Calculated properties

Within HSE06, NbW3P6O24 (space group P1) is found to have a computed VBM–CBM gap of 0.45 eV. Within HSE06, Ce2NSBr2 (space group Pmc2_1) is found to have a maximum absolute site-projected moment within Ce spheres of 0.95 Bohr magnetons. Within r2SCAN, YAuZnGa2 (space group I-4m2) is found to have a NN Ga–Ga separation of 2.40 Å, a first-neighbor distance r(Au–Ga) of 2.56 Å, a first-neighbor distance r(Zn–Ga) of 2.56 Å and a first-neighbor distance r(Y–Ga) of 3.19 Å. In experiments on C3H10N2O2 (Pna21), the volume is 8.78 Å³/atom (100 K, diffraction). C3H10N2O2 (space group Pna2_1) was studied in r2SCAN+rVV10, where its mean atomic volume equals 8.4 Å3/atom. Within r2SCAN, ordered CaNi2Sb0.5As1.5 (space group P-4m2) is found to have an As 4s PDOS per atom integrated over occupied states of 1.7, a centre of gravity of the occupied As 4s states with respect to the Fermi energy of -11.70 eV, an As 4p PDOS per atom integrated over occupied states of 4.1 and a centre of gravity of the occupied As 4p states with respect to the Fermi energy of -4.04 eV. silver(II) nitrate (Ag(NO3)2) (space group P2_1/c) was studied in r2SCAN+rVV10, where its effective mass of holes within the layers equals 2.4 m₀, its mdh* equals 2.4 m₀, its effective density of states in the valence band at room temperature equals 9.1e+19 cm^-3, its energy separation to the next valence band of the same spin equals 0.39 eV and its energy distance to the opposite-spin VBM equals 0.52 eV. C6H6CaCl2N2O (space group Pc) was studied in r2SCAN+rVV10, where its E above hull equals 167 meV/atom, its cohesive energy equals 4.95 eV/atom and its calculated density equals 1.66 g/cm^3. Within r2SCAN, NiSnSe (space group P213) is found to have a formation energy per atom of -0.35 eV/atom. Pd2TiSn (space group I4/mmm) was studied in r2SCAN, where its first-neighbor distance r(Pd–Sn) equals 2.79 Å and its first-neighbor distance r(Pd–Ti) equals 2.79 Å. TaInMg2O6 (space group R3) was studied in r2SCAN, where its B/G equals 1.96, its speed of longitudinal sound waves equals 6.60 km s⁻¹, its shear-wave speed cs equals 3.64 km s⁻¹, its Debye sound velocity vD equals 4.06 km s⁻¹, its θD equals 540 K and its minimum lattice thermal conductivity equals 1.5 W/mK. Within r2SCAN, RuLaCa2O6 (space group P2_1/c) is found to have a first-neighbor distance r(Ru–O) of 1.94 Å, a first-neighbor distance r(Ca–O) of 2.32 Å and a first-neighbor distance r(La–O) of 2.32 Å. Within r2SCAN, Al2NiV3C (space group Fd-3m) is found to have a stiffness coefficient c11 of 384 GPa, a stiffness coefficient c12 of 109 GPa and a stiffness coefficient c44 of 152 GPa. Within r2SCAN, CeTiGe (space group P4/nmm) is found to have a formation energy per atom of -0.70 eV/atom. BiNaPo2 (space group R-3m) was studied in r2SCAN+rVV10, where its in-plane (ab) electron effective mass equals 0.066 m₀ and its electron effective mass along c equals 0.36 m₀. GaSe2H (space group Pna2_1) was studied in r2SCAN, where its VB1–VB2 splitting equals 0.12 eV. Within r2SCAN, AlZn2Sc3 (space group P4/mmm) is found to have a real part of the dielectric constant at a wavelength of 633 nm of -1.3 and an imaginary part of the dielectric function at 633 nm of 23.